| formula | space group | theory | heat of formation [eV atom⁻¹] | lab value |
|---|---|---|---|---|
| ScAu2 | I4/mmm | BLYP | -0.9 | formation enthalpy -250.2 kJ/mol, or -0.8644 eV/atom (high-temperature direct synthesis calorimetry) |
| rock salt rubidium chloride | #225 | optB86b-vdW | -2.2 | formation enthalpy -435 kJ/mol (298 K) |
| Bi2I4O13 | #19 | rVV10 | -0.7 | - |
| CaC2-type barium peroxide | - | DFT-LDA | -2.3 | formation enthalpy -629.7 kJ/mol (298 K) |
| K2WO4 (potassium tungstate) | #12 | r2SCAN0 | -2.3 | formation enthalpy -1582 kJ/mol (298.15 K, assessed thermochemical value) |
| Nb5Ga3 | #140 | optB86b-vdW | -0.3 | formation enthalpy -0.2747 eV/atom (powder, high-temperature direct synthesis calorimetry) |
| francisite (BiCu3O2(SeO3)2Cl) | - | DFT-LDA | -1.0 | - |
| AlB2-type thorium disilicide | - | B3LYP | -0.4 | formation enthalpy -174.1 kJ/mol (hexagonal, 298 K) |